At the MACE-MPA-0 (machine-learned potential) level, Sr6SnSiO2 (space group P4/mmm) (1 + 1 superlattice) shows a bulk modulus of 46 GPa. At the SevenNet-0 (machine-learned potential) level, BiYO3 (space group #164) (2/2 SL) shows a bulk modulus of 127 GPa. At the SevenNet-0 (machine-learned potential) level, Sc6SiGeS4 (space group #59) (2/2 SL) shows a bulk modulus of 83 GPa. According to SevenNet-0 (machine-learned potential), Nb6CoRh (space group Pm-3) (1 + 1 superlattice) has a bulk modulus of 201 GPa. According to PET-OMat-S (machine-learned potential), Zn2Mg2S2SeTe (space group #6) (2/2 SL) has a bulk modulus of 51 GPa. At the PET-MAD-S 1.6 (machine-learned potential) level, C15 V2Zr shows a bulk modulus of 107 GPa. As measured, it has a bulk modulus of 135.1 GPa (resonant ultrasound spectroscopy). According to PET-MAD-S 1.6 (machine-learned potential), PtMoSi (space group #62) has a bulk modulus of 238 GPa. At the SevenNet-0 (machine-learned potential) level, Lu2BaO2 (space group #139) shows a bulk modulus of 47 GPa. According to BLYP+U, wurtzite zinc monosulfide (space group #186) has a bulk modulus of 60 GPa. In the lab, it shows a bulk modulus of 76 GPa (single crystal). According to DFT (r2SCAN), Cu3FeS4 (space group P-43m) has a bulk modulus of 44 GPa. At the MACE-MPA-0 (machine-learned potential) level, MgAs2 (space group #98) shows a bulk modulus of 40 GPa. According to PET-OMat-S (machine-learned potential), CuCoLaSi2 (space group #129) has a bulk modulus of 111 GPa.